DFT results

- Co₅MnO₁₂ (C2/m): PBE+D3(BJ) magnetic moment 0.42 μB per atom
- ordered GeS₀.₁₂₅Se₀.₈₇₅ (Cm), +1.6% biaxial strain in the (001) plane: HSE06@PBE calculated lowest direct bandgap 1.562 eV
- ordered WS₁.₅Te₀.₅ (Pmc2₁), -1.2% uniaxial strain along [100]: DFT (PBE) (remark: doubtful) electron effective mass 0.56 m0
- InAlO3 (Imma): LAK electron effective mass 0.32 m0
- B2NAs (C2/m), -3% biaxial strain in the (001) plane, other dimensions held: rVV10 mean distance to the closest neighbouring atom 1.624 Å, minimum first-shell distance around N 1.441 Å, d_max from N to its first coordination shell 1.508 Å
- HAsTe₃ (R3̄), at 1 GPa: vdW-DF N(E) within ~0.2 eV of E_F 0.573 states/eV per atom
- ordered SnGe₀.₅Si₁.₅N₄ (Pm), +1.2% uniaxial strain along [001]: DFT (PBE) atomic volume 12.7 Å3/atom
- ordered W₀.₅Mo₀.₅GeSi (Cm), -3% biaxial strain in the (010) plane: DFT (PBE) atomic volume 13.9 Å3/atom
- ε-indium monoselenide, -1.6% biaxial strain in the (0001) plane: DFT (LDA) strain energy 3.970 meV per atom, average in-plane stress (σ_xx + σ_yy)/2 (tensile > 0) -1.442 GPa
- Gd₂MnAlO₆ (R3̄): DFT (PBE) ρ_calc 7.337 g cm⁻³, mean distance to the closest neighbouring atom 1.997 Å, cell length a 5.454 Å, cell parameter along the c axis 12.98 Å, mean distance between the gadolinium site and the 3 closest atoms 2.284 Å
- ordered Cd₀.₅Hg₀.₂₅Zn₀.₂₅Se (Cm): PET-OMat-S (machine-learned potential) ΔE_f -0.53 eV/atom
- PdNiGeSi (Pmn2₁), +1.6% biaxial strain in the (001) plane: DFT (PBEsol) d_max from Ge to its first coordination shell 2.842 Å, lattice strain perpendicular to the (001) planes -1.642 %
- Sn7C (Amm2): DFT (r2SCAN) atomic volume 30.0 Å3/atom
- MgZn2O3 (P3m1), +0.75% biaxial strain in the (10-10) plane: rigid-ion Morse (force field) atomic volume 11.8 Å3/atom
- Ca₃VO₄F (I4/mcm): PBE+U magnetic moment 0.22 μB per atom
- Sn4S5Se3 (Cm): DFT (LDA) atomic volume 23.6 Å3/atom
- SbVAs₂F₂ (P6̄m2), on the lattice of SbNbAs2F2: PBE+D3(BJ) mean distance to the closest neighbouring atom 2.522 Å, mean distance between the vanadium site and the 12 closest atoms 2.841 Å
- ordered W₀.₅Mo₀.₅SSe (P3m1), +2% biaxial strain in the (0001) plane, other dimensions held: PBE+D3(BJ) (remark: doubtful: the gap is so narrow that the bands may be crossed or inverted) calculated bandgap energy 0.12 eV [measured: W0.5Mo0.5SSe (alloy, P63/mmc): optical gap = 1.74 eV (nanostructure, UV-Vis absorbance)]
- Ru3Co3Ni (R3m), +1.5% uniaxial strain along [0001]: DFT (PBEsol) N(E) within ~0.2 eV of E_F 1.434 states/eV per atom, spin polarisation near the Fermi level -23.21 %, largest local magnetic moment (spin contribution) 1.469 μ_B, strain energy 3.373 meV per atom, uniaxial normal stress (compression negative) 6.220 GPa
- CuIn₂O₄ (Fd3̄m): DFT (r2SCAN) N(E) within ~0.4 eV of E_F 0.433 states/eV per atom, spin polarisation near the Fermi level -97.24 %, largest local magnetic moment (spin contribution) 0.643 μ_B
- CoFe (Pmm2): DFT (PBEsol) cell length a 2.782 Å, b-axis lattice constant 3.954 Å, cell parameter along the c axis 7.907 Å, ρ_calc 8.764 g cm⁻³, mean distance to the closest neighbouring atom 2.406 Å, minimum first-shell distance around Co 2.393 Å [measured: CoFe (wairauite, Pm-3m): density = 8.23 g/cm³ (calculated from X-ray cell)]
- Na3HF2 (C2/m), +1.6% uniaxial strain along [100], other dimensions held: DFT (PBE) electron effective mass 1.02 m0
- Fe₃Pt₂Ni₃ (P4mm): MACE-MPA-0 (machine-learned potential) atomic volume 12.7 Å3/atom
- BaLaBiI8 (C2): DFT (PBEsol) calculated lowest direct bandgap 1.261 eV